{"compound": "CuMn3(PO4)4", "space_group": "No. 6", "method": "r2SCAN+U", "net magnetic moment μ [μB/atom]": 0.4}
{"compound": "CaCoRhSi2", "space_group": "No. 119", "method": "r²SCAN", "mean net atomic charge of Ca from Bader analysis [e]": 1.39, "mean net atomic charge of Co from Bader analysis [e]": -0.37, "mean net atomic charge of Rh from Bader analysis [e]": -1.34, "mean net atomic charge of Si from Bader analysis [e]": 0.16}
{"compound": "Ti2MnCoPt2Ga2", "space_group": "P-4m2", "method": "r²SCAN", "net magnetic moment μ [μB/atom]": 0.2}
{"compound": "FeAsS", "space_group": "Pmn21", "method": "r²SCAN", "minimum iron–sulfur bond distance d_min [Å]": 2.25, "minimum iron–arsenic bond distance d_min [Å]": 2.32}
{"compound": "RbFe3(SeO4)2(OH)6", "space_group": "R-3m", "method": "r2SCAN+U", "mean atomic volume [A^3/atom]": 11, "expt.": "volume 10.84 Å³/atom (100 K, diffraction)"}
{"compound": "Ba2Pt3ZnSn4", "space_group": "P-4m2", "method": "r²SCAN", "reflectance at a wavelength of 450 nm [%]": 44, "reflectance at a wavelength of 550 nm [%]": 60, "reflectance at a wavelength of 633 nm [%]": 62, "reflectance at a wavelength of 650 nm [%]": 62}
{"compound": "ZrNb2C3", "space_group": "No. 71", "method": "r²SCAN", "elastic stiffness constant C11 [GPa]": 546, "elastic stiffness constant C12 [GPa]": 120, "elastic stiffness constant C13 [GPa]": 188, "elastic stiffness constant C22 [GPa]": 607, "elastic stiffness constant C23 [GPa]": 123, "elastic stiffness constant C33 [GPa]": 544}
{"compound": "LiYbP4O12", "space_group": "No. 15", "method": "r²SCAN", "magnetic polarization J [T]": 0.053}